DFT results

Ta2CoNi3 (R-3m) was studied in PBEsol, where its energy of formation equals -0.3 eV/atom.
Within r2SCAN, Rh3CoGa2 (P2/m) is found to have a computed band gap of 0.0 eV.
Within HSE06+BSE, CaAl2S4 (I422) is found to have a refractive index at 589 nm with excitons of 2.422.
ZnInAlTe4 (I-4) was studied in HLE17, where its mean electron mass equals 0.20 m_e.
Within HSE06, Os3As2 (P-3m1) (+1.5% shear strain between [0001] and [11-20]) is found to have a lowest optical phonon at the zone centre (negative if imaginary) of 81.14 cm⁻¹.
Within r2SCAN+rVV10, Sc3Ru2Pt (Cmmm) is found to have a volume of 16 Å³/atom.
Within PBEsol, Rh2In3 (P-3m1) is found to have an elastic constant C33 of 248.7 GPa, an elastic constant C44 of 39.10 GPa, a Poisson's ratio (Hill average) of 0.337, a longitudinal speed of sound in a polycrystal of 4.502 km/s, a transverse speed of sound in a polycrystal of 2.231 km/s and an elastic Debye temperature of 280.1 K.
Al5P4As (I-4m2) (at 2 GPa) was studied in r2SCAN, where its lattice constant a equals 3.872 Å, its lattice constant c equals 27.34 Å, its density equals 2.705 g/cm³, its mean distance to the nearest neighbour equals 2.364 Å, its shortest distance from Al to its first shell of neighbours equals 2.358 Å and its longest distance from Al to its first shell of neighbours equals 2.414 Å.
Rb2Li2ThO4 (C2/m) (+2.25% biaxial strain in the (010) plane, other dimensions held) was studied in PBEsol, where its static permittivity equals 16.
Within PET-OMat-S (machine-learned potential), YAgNiGe2 (I-4m2) (remark: without LO-TO splitting) is found to have a top optical phonon of 258 cm-1.
BSeCl (Amm2) (+2% uniaxial strain parallel to [010]) was studied in PET-OMAD-S+D3(BJ) (machine-learned potential) (remark: doubtful: it relaxed to a cell whose proportions differ from the given one's by over 8%), where its energy relative to the unstrained cell equals 0.444 meV/atom and its uniaxial stress, positive in tension equals 0.318 GPa.
Within optB88-vdW, La6MoO12 (R-3) (remark: doubtful) is found to have a hole mass (harmonic mean over directions) of 3.102 m_e.
Within PBEsol+D3(BJ), BaSrGe2O6 (Fm-3m) is found to have a volume of 12 Å³/atom.
Pt3Mg (Cmmm) was studied in r2SCAN-L, where its energy of formation equals -0.5 eV/atom. When Pt3Mg (Pm-3m) is measured, the formation enthalpy is -178 kJ/mol (at 298 K, by solution calorimetry).
Within vdW-DF2, SrAg5 (P6/mmm) is found to have a volume of 25 Å³/atom. In the lab, it shows a volume of 21.29 Å³/atom (diffraction).
Within PET-MAD-S 1.6 (machine-learned potential), RbCs2K2F5 (C2/m) is found to have a transverse speed of sound in a polycrystal of 1.860 km/s and an elastic Debye temperature of 218.4 K.
Within r2SCAN, BaCuSi (P-6m2) is found to have a lattice constant a of 4.154 Å, a lattice constant c of 5.041 Å, a density of 5.047 g/cm³ and a mean distance to the nearest neighbour of 2.759 Å.
Within rev-vdW-DF2, GeTe (Cmc2_1) (at the lattice parameters of SiTe) is found to have a density of states within about 0.2 eV of the Fermi level of 0.221 states/eV per atom and a mean Fermi velocity of 3.357 10⁵ m/s.
Within HSE06, scheelite-type YVO4 (+2% uniaxial strain parallel to [001]) is found to have a computed band gap of 4.4 eV. When unstrained YVO4 (I41/amd) is measured, the band gap is 3.7 eV (host lattice of activated phosphor).
BaRh2Sn (R-3m) was studied in r2SCAN+D3(BJ)-ATM, where its volume equals 25 Å³/atom.
Within sX-LDA, Zr3S2Se4 (P3m1) (at the lattice parameters of Ti3S2Se4) is found to have a computed band gap of 0.0 eV.
Within PET-MAD-S 1.6 (machine-learned potential), Ta5W3 (Cmmm) (remark: without LO-TO splitting) is found to have a top optical phonon of 166 cm-1.
IrNiSn4 (R-3m) was studied in HSE12s (remark: without LO-TO splitting), where its top optical phonon equals 182 cm-1.
PbGe3Si (Imm2) (+3% uniaxial strain parallel to [010]) was studied in PET-MAD-S 1.6 (machine-learned potential) (remark: without LO-TO splitting), where its top optical phonon equals 433 cm-1.
Within SCAN, Na4CuI5 (Immm) is found to have a computed smallest direct gap of 2.019 eV.
InGaZnO4 (R3m) (-1.5% uniaxial strain parallel to [11-20]) was studied in PBEsol (remark: doubtful), where its static permittivity equals 11.
WO3 (Pbcm) was studied in r2SCAN, where its volume equals 14 Å³/atom. When WO3 (P21/c) is measured, the volume is 13.22 Å³/atom (diffraction).
Mg2Ta2O7 (C2/m) was studied in PBEsol, where its volume equals 14 Å³/atom.
Within PET-MAD-S 1.6+D3(BJ) (machine-learned potential), ordered MgAs0.5P3.5 (P1) is found to have a volume of 20 Å³/atom.
MgZnSeTe (R3m) was studied in r2SCAN (remark: doubtful), where its lattice thermal conductivity along the c axis at 300 K equals 11.15 W/(m K).
Rb2AuH5 (I4mm) (biaxially strained by +3.6% in the (001) plane, cell otherwise fixed) was studied in WC, where its lowest optical phonon at the zone centre (negative if imaginary) equals 60.06 cm⁻¹.
CaCu2Sn2 (C2/m) was studied in r2SCAN, where its energy of formation equals -0.3 eV/atom.